- NiMn [R-3m]: SCAN+rVV10 net magnetic moment 2.0 μB/atom
- D03 Fe3Ge: PBEsol+SOC net magnetic moment 1.4 μB/atom; vs measured: saturation moment per atom = 1.323 μB (saturation magnetisation)
- MnPd2In [Fm-3m], under 10 GPa pressure: LDA net magnetic moment 1.0 μB/atom
- CuSiO3 [Pmma]: HSE06+D3(BJ) (remark: not the ground state) net magnetic moment 0.2 μB/atom
- Zr2VCr [R-3m]: HSE06 net magnetic moment 0.5 μB/atom
- CrMn2Ga [Fm-3m]: HSE06 (remark: doubtful) net magnetic moment 1.1 μB/atom
- NiNbTe [P3m1], lattice parameters set to NiSbTe values: BEEF-vdW net magnetic moment 0.3 μB/atom
- TaNiCo4 [F-43m]: LDA net magnetic moment 0.6 μB/atom